Experiment gives BiSbO4 (C2/c) a volume of 12.86 Å³/atom (293 K, diffraction). Within rVV10, kyawthuite (bismuth antimonate) is found to have an average volume per atom of 13.7 A^3/atom.
Within PET-OMATPES (a learned potential that was trained on r2SCAN), at its own relaxed structure and not DFT's, β-trigermanium tetranitride is found to have an average volume per atom of 12.4 A^3/atom.
Measurements on CsBiGeS4 (P21/c) find a volume of 28.72 Å³/atom (153 K, diffraction). CsBiGeS4 in P21/c was studied in r2SCAN+D3, where its average volume per atom equals 28.5 A^3/atom.
In the lab, Ni2HfSn (Fm-3m) shows a volume of 15.19 Å³/atom (diffraction). full-Heusler Ni2HfSn was studied in PBE, where its average volume per atom equals 15.5 A^3/atom.
Experimentally, PbMoO4 (I41/a) has a volume of 14.88 Å³/atom (diffraction). Within HSEsol, scheelite-type lead molybdenum oxide is found to have an average volume per atom of 14.6 A^3/atom.
In the lab, Gd2O3 (Ia-3) shows a volume of 15.70 Å³/atom (diffraction). gadolinium sesquioxide in Ia-3 was studied in optB86b-vdW, where its average volume per atom equals 15.7 A^3/atom.
Measurements on MoBr3 (Pmmn) find a volume of 28.70 Å³/atom (298 K, diffraction). Within LAK, MoBr3 in Pmmn is found to have an average volume per atom of 30.9 A^3/atom.
As measured, CuSbS2 (Pnma) has a volume of 20.69 Å³/atom (diffraction). Within optB86b-vdW, chalcostibite copper antimony disulphide is found to have an average volume per atom of 20.7 A^3/atom.